ScCr2Ga [Fm-3m]; HSE06; theoretical minimum direct band gap 1.85 eV
Tl4Ta2S11 [P-1]; HSE06; theoretical minimum direct band gap 2.19 eV
zinc-blende GaAs [F-43m]; HSE06; theoretical minimum direct band gap 1.36 eV; vs experimental value: band gap 1.42 eV (300 K)
LaTe2O5Cl [Amm2, No. 38]; r2SCAN+rVV10; theoretical minimum direct band gap 3.33 eV
alpha-OsP4 [P2_1/c, No. 14]; HSE06; theoretical minimum direct band gap 1.72 eV; vs experimental value: OsP4 (h, triclinic, P-1): band gap 0.6 eV (powder, 450 to 500 K, thermal gap, twice the resistivity activation energy, resistivity vs temperature)
SiICl [C2/m, No. 12]; HSE06; theoretical minimum direct band gap 2.15 eV
RbHf2AsS3 [Cm, No. 8]; HSE06; theoretical minimum direct band gap 0.78 eV
NaGe3P3 [Pmc21]; HSE06; theoretical minimum direct band gap 2.05 eV
CaB2C2 [Pbcn, No. 60]; HSE06; theoretical minimum direct band gap 0.77 eV
NaMoNF4 [Cc, No. 9]; HSE06; theoretical minimum direct band gap 4.03 eV
Ba2Ga2H9F [R3, No. 146]; HSE06; theoretical minimum direct band gap 4.51 eV
PtSeS [F-43m]; HSE06; theoretical minimum direct band gap 1.83 eV
TlAsSe2 [Cm]; HSE06; theoretical minimum direct band gap 0.59 eV
potassium beryllium phosphide KBeP [P4/nmm, No. 129]; HSE06; theoretical minimum direct band gap 1.84 eV; ρ_calc 2.19 g cm⁻³; energy relative to the most stable decomposition products 83 meV atom⁻¹
potassium platinum telluride K4PtTe2 [R-3m, No. 166]; HSE06; theoretical minimum direct band gap 2.26 eV
tetragonal Cu2CdGeSe4; HSE06; theoretical minimum direct band gap 0.93 eV; ρ_calc 5.57 g cm⁻³; energy relative to the most stable decomposition products -14 meV atom⁻¹; vs experimental value: band gap 1.2 eV (tetragonal stannite, single crystal, 300 K, optical absorption), density 5.707 g/cm³ (stannite, 300 K, X-ray)
BiSbI6 [P312]; HSE06; theoretical minimum direct band gap 2.53 eV
Cu3PS4 [Pmn2_1, No. 31]; HSE06; theoretical minimum direct band gap 2.52 eV; ρ_calc 4.13 g cm⁻³; energy relative to the most stable decomposition products -92 meV atom⁻¹
hexagonal BaBr2 [P-62m]; HSE06; theoretical minimum direct band gap 4.93 eV
lithium niobium oxide Li3NbO4 [C2, No. 5]; PBE0; theoretical minimum direct band gap 5.39 eV; ρ_calc 4.03 g cm⁻³
rhombohedral KIO3 [R3m, No. 160]; HSE06; theoretical minimum direct band gap 3.63 eV; theoretical E_g (with SOC) 3.44 eV; vs experimental value: KIO3 (P1): optical gap 4.02 eV (single crystal, 298 K, optical absorption edge)
LiNbTeS [R3m, No. 160]; HSE06; theoretical minimum direct band gap 1.59 eV
cesium sodium niobium sulfide Cs2NaNbS4 [I-42m, No. 121]; r2SCAN+rVV10; theoretical minimum direct band gap 2.52 eV
WTe2 [P-6m2]; HSE06; theoretical minimum direct band gap 1.52 eV